At the r2SCAN meta-GGA level, Bi2O5 [C2/c] shows a bulk modulus K of 104 GPa. According to r2SCAN meta-GGA, MnCo2Ga4 [R-3m] has a shear modulus of elasticity of 69 GPa and a modulus of elasticity of 179 GPa. At the r²SCAN with spin-orbit coupling level, SrCaSi [Pnma] (temperature: 900, doping: 20) shows an n-type conductivity mass at 900 K and a doping level of 10²⁰ cm⁻³ of 0.47 mₑ, a doping-optimized n-type power factor at 900 K for a 10 fs scattering time of 36.4 μW/(cm K²), an n-type PF_max (best axis, 900 K, τ = 10 fs) of 45.8 μW/(cm K²), a conductivity effective mass at a hole concentration of 10²⁰ cm⁻³ and 900 K of 1.66 mₑ, a p-type power factor maximised over carrier concentration at 900 K for a 10 fs scattering time of 32.8 μW/(cm K²) and a best-axis power factor S²σ at optimal hole doping at 900 K for a relaxation time of 10 fs of 60.2 μW/(cm K²). At the r2SCAN meta-GGA level, B2 PdCu [Pm-3m] shows a volume per atom of 13 A^3/atom. Experiment gives it a volume of 13.34 Å³/atom (diffraction). According to r²SCAN+rVV10, AgMgGaSe3 [Cm] has a mass density of 4.84 g/cc, an energy above the lowest-energy combination of other phases of 37 meV atom⁻¹ and a cohesive energy of 3.48 eV per atom. At the r²SCAN+U level, BaSm2CoO5 [Immm] shows a volume per atom of 15 A^3/atom. When BaSm2CoO5 (Immm) is measured, the volume is 14.54 Å³/atom (diffraction). At the spin-polarised G₀W₀@r²SCAN (with r²SCAN+U's spin-orbit coupling added) level, YMoO3 [Pnma] (start: r²SCAN) shows a spin–orbit-corrected G₀W₀(r²SCAN) bandgap of 2.42 eV, a conduction band edge spin splitting (r2SCAN+G0W0 with SOC) of 0.00 eV and a spin-orbit-corrected offset of the lowest empty d level above EC in single-shot GW starting from r2SCAN of 0.00 eV. According to r2SCAN meta-GGA, a K3SbO4(10-1) slab [P2/c] has a VBM depth below vacuum of 4.1 eV. According to r2SCAN meta-GGA, the (001) surface of RbLiCd3S4 [Cm] has a surface formation energy of 0.3 J/m2. According to r2SCAN meta-GGA, a MgGa2SnN4(102) slab [I-42m] has a VBM depth below vacuum of 5.1 eV. According to the RPA on formation and cohesion (on r²SCAN's orbitals), ordered Ba0.2Sr0.8O [R-3m] has a RPA energy of formation ΔEf of -2.97 eV per atom and a RPA cohesive energy of 4.99 eV per atom. According to r2SCAN meta-GGA, V3GaN [Cmcm] has a shear modulus of elasticity of 95 GPa and a modulus of elasticity of 237 GPa. At the the RPA on the spins' coupling (on r²SCAN+U's orbitals) level, LiSr3RuO6 [R-3c] shows an E_AFM − EFM (RPA) of -20 meV per magnetic atom. According to r²SCAN+rVV10, a Ca2C3(001) slab [C2/m] has a surface formation energy of 1.0 J/m2. According to r2SCAN meta-GGA, the (31-2) surface of Sc2Re2B2C [C2/m] has a surface formation energy of 2.1 J/m2. According to AMSET (on r²SCAN's bands), InGaS3 [Cmc21] (light: 405, lifetime: 1, gap: G0W0, bands: semilocal) has a μe in the photovoltaic cell of 168.1 cm2/V·s and a μh in the photovoltaic cell of 15.9 cm2/V·s. At the HSE06+D3 level, AgBSe2 [I-42d] shows a calculated band gap of 2.5 eV. At the HSE06 hybrid DFT level, Ba4In6O13 [Iba2] shows a total magnetic moment per atom of 0.0 μB per atom. According to HSE06 hybrid DFT, Na2GaH5 [C2/c] has a calculated band gap of 2.5 eV. According to r2SCAN meta-GGA, Ta3GaSi [Cmmm] has a ΔHf of -0.5 eV per atom. At the r2SCAN meta-GGA level, dolomite-type SrSn(BO3)2 [R-3] shows a shear modulus of elasticity of 53 GPa and a modulus of elasticity of 138 GPa. According to r2SCAN meta-GGA, Nb3P2 [Pnma] has a volume per atom of 16 A^3/atom. According to r²SCAN+rVV10, Ca3SbBO3 [P63/mmc] has a shear modulus of elasticity of 47 GPa and a modulus of elasticity of 115 GPa. At the r2SCAN meta-GGA level, ThNi2In2 [P21/m] shows a ΔHf of -0.4 eV per atom.